Simulation summary

Pd₂Pt₂GeSi₃ (No. 6)
functional: PET-OMat-S (machine-learned potential)
volume: 16 Å3/atom

HgInGaTe₄ (No. 40)
functional: PET-MAD-S 1.6+D3(BJ) (machine-learned potential)
bulk elastic modulus: 29 GPa

VFeS₂F₂ (No. 25), P = 8 GPa
functional: rev-vdW-DF2
highest spin moment of any atom: 0.066 μB

Ca₅V₅O₁₄ (No. 1)
functional: PBE+U
total magnetic moment per atom: 0.3 μ_B/atom

Sn₄Ge₉C₃ (No. 156)
functional: r2SCAN meta-GGA
remark: without LO-TO splitting
maximum zone-center phonon frequency (no LO-TO splitting): 626 cm-1

wurtzite-stannite MgCu₂SiSe₄, under uniaxial strain of -4.5% in the [100] direction, other dimensions fixed
functional: r2SCAN meta-GGA
electron effective mass m*: 0.18 mₑ

Sr₃HfTi₂O₉ (No. 123), +2% equibiaxial strain in (001), other strain components zero
functional: HSEsol
calculated smallest valence-to-conduction band gap at the same k-point: 3.429 eV

Hf₂GeO₆ (No. 71)
functional: GGA-PBE
remark: doubtful
average high-frequency dielectric constant: 6.290
isotropically averaged refractive index n(λ → ∞): 2.508

Sr₂ZrTiO₆ (No. 225)
functional: DFT-LDA
volume: 13 Å3/atom

Gd₃Fe₂AlGe₂ (No. 63)
functional: PBE+U
calculated Eg sampled on the k-grid (possibly larger than the full-zone gap, set to 0 when less than 0.1 eV): 0.00 eV

PbGe₂C (No. 156), P = 6 GPa
functional: r2SCAN+rVV10
density of states N(E) averaged over approximately EF ± 0.2 eV: 0.403 states/eV per atom
mean carrier speed at the Fermi energy: 8.166 10⁵ m/s

AgCd₂AlTe₄ (No. 1)
functional: r2SCAN meta-GGA
electron effective mass m*: 0.11 mₑ

Ca₂ZrSnO₆ (No. 87)
functional: GGA-PBE
electron effective mass m*: 0.55 mₑ

calcium metasilicate (No. 221), fixed PbSiO₃ cell
functional: GGA-PBE
bulk elastic modulus: 126 GPa
experiment: CaSiO3 (perovskite, Pm-3m): bulk modulus = 246 GPa (from high-pressure compression data, K0' = 4, not quenchable)

BaFI (P4/nmm), on the lattice of BaFBr
functional: GGA-PBEsol
nearest-neighbor distance averaged over all atoms: 2.861 angstrom
I-site bond length averaged over the 9 nearest neighbours: 3.428 angstrom

SrPbTa₂O₆ (No. 225)
functional: GGA-PBEsol
calculated Eg: 0.0 eV

In₂GaAlO₆ (No. 8)
functional: GGA-PBEsol
unit-cell parameter a: 12.27 angstrom
b-axis length: 3.200 angstrom
lattice parameter c: 5.952 angstrom
volumetric mass density: 6.042 g/cm^3
nearest-neighbor distance averaged over all atoms: 1.916 angstrom
cell angle beta (conventional cell): 96.65 degrees

yuanjiangite (AuSn), (101̄0) in-plane biaxial strain of +2%
functional: GGA-PBEsol
density of states N(E) averaged over approximately EF ± 0.2 eV: 0.327 states/eV per atom
mean carrier speed at the Fermi energy: 11.26 10⁵ m/s
⟨σ∥⟩ (tension positive): 1.539 GPa

PbSnSTe (No. 160), +2.4% equibiaxial strain in (112̄0), other strain components zero
functional: revPBE
calculated Eg: 0.6 eV

hexagonal lanthana (No. 164)
functional: r2SCAN meta-GGA
volume: 16 Å3/atom
experiment: La2O3 (Ia-3): volume = 18.62 Å³/atom (diffraction)

tetragonal sodium tantalate
functional: GGA-PBE
remark: doubtful; without LO-TO splitting
maximum zone-center phonon frequency (no LO-TO splitting): 894 cm-1

Ga₂AlN₃ (No. 119)
functional: PET-OMAD-S+D3(BJ) (machine-learned potential)
G_Hill: 103.9 GPa
VRH Young's modulus: 264.3 GPa
second-order elastic constant C11: 362.3 GPa
second-order elastic constant C12: 65.37 GPa
second-order elastic constant C13: 152.4 GPa
second-order elastic constant C33: 272.1 GPa

tetragonal copper cadmium germanium selenide, (110) in-plane biaxial strain of -0.75%
functional: r2SCAN meta-GGA
calculated smallest valence-to-conduction band gap at the same k-point: 0.160 eV
experiment: unstrained Cu2CdGeSe4 (α, stannite type, I-42m): band gap = 1.2 eV

Cd₂Zn₂S₃Se (No. 156)
functional: PBEsol0
calculated Eg: 2.4 eV